AlCuNi₆ (P4/mmm) (sheared by +5.4% between the [001] and [110] axes) was studied in EAM (force field), where its E(ε) − E(0) equals 9.409 meV atom⁻¹ and its shearing stress equals 4.782 GPa.

Within PBE, B2 ruthenium monoaluminide (under uniaxial strain of +1.6% in the [001] direction) (remark: without LO-TO splitting) is found to have a highest phonon wavenumber at q = 0 (without LO–TO splitting) of 307 cm^-1.

Within PBE+U, GdAgGe2O6 (C2/c) is found to have a maximum spin magnetic moment on a single atom of 6.840 Bohr magnetons.

Within r2SCAN, NiPt (Pm-3m) (at 1.5 GPa) is found to have a D(E) averaged from about 0.2 eV below to about 0.2 eV above E_F of 1.477 states/eV per atom and a ⟨v_F⟩ of 3.569 10⁵ m/s.

Within r²SCAN+rVV10, Li₄GeCO₆ (C2) is found to have a formation energy of -2.02 eV atom⁻¹.

Within PBE, SiO₂ (silicon dioxide) (Fd-3m) is found to have an a-axis lattice constant of 7.461 Å, a density ρ of 1.921 g/cm3 and an average nearest-neighbor distance of 1.615 Å. Measurements on it find a = 7.12 Å (high cristobalite, high-temperature form) and a density of 2.2 g/cm³ (β-cristobalite).

Within SCAN, h-boron nitride is found to have a theoretical energy gap of 4.00 eV. In the lab, it shows a band gap of 6.4 eV (hexagonal, approximate).

Within LDA, Cd₂SeTe (P3m1) is found to have a G_Hill of 14.89 GPa, a modulus of elasticity (Hill average) of 40.59 GPa, an elastic constant C11 of 70.15 GPa, an elastic constant C12 of 41.29 GPa, an elastic constant C13 of 34.87 GPa and an elastic constant C33 of 82.28 GPa.

Within revPBE+D3(BJ), In2SeS (P-3m1) is found to have an atomic volume of 27.7 A^3/atom.

InGa3As2Sb2 (Cmm2) (+2% biaxial strain in the (001) plane, other dimensions held) was studied in SevenNet-0 (machine-learned potential) (remark: without LO-TO splitting), where its highest phonon wavenumber at q = 0 (without LO–TO splitting) equals 188 cm^-1.

Within AM05, antifluorite dimagnesium plumbide is found to have a bulk modulus K of 36 GPa. When it is measured, the bulk modulus is 38.6 GPa (Voigt average from measured stiffnesses).

Ni₃Co₂Fe₅ (P2/m) (under uniaxial strain of +2% in the [010] direction) was studied in LDA, where its atomic volume equals 10.6 A^3/atom.

CrTmSi₂O₇ (Cmme) was studied in PBE+U (remark: 4f levels left out), where its theoretical band gap on the k-point mesh, which may exceed the true gap (0 if below 0.1 eV) equals 1.57 eV.

SnSi₄C₅ (R3m) (biaxially strained by -1.5% in the (0001) plane) was studied in GFN1-xTB (tight binding), where its electron effective mass equals 0.66 m0.

Within r²SCAN+rVV10, ZrMoSe3Te (P3m1) is found to have an a-axis lattice constant of 3.522 Å, a cell length c of 13.47 Å, a density ρ of 6.332 g/cm3, an average nearest-neighbor distance of 2.652 Å, a min. Te–1NN distance of 2.906 Å and a longest Te–neighbour distance in the first coordination sphere of 2.906 Å.

fluorite-type CuAl₂ was studied in PBEsol, where its atomic volume equals 15.7 A^3/atom. Experiment gives CuAl2 (I4/mcm) a volume of 14.96 Å³/atom (diffraction).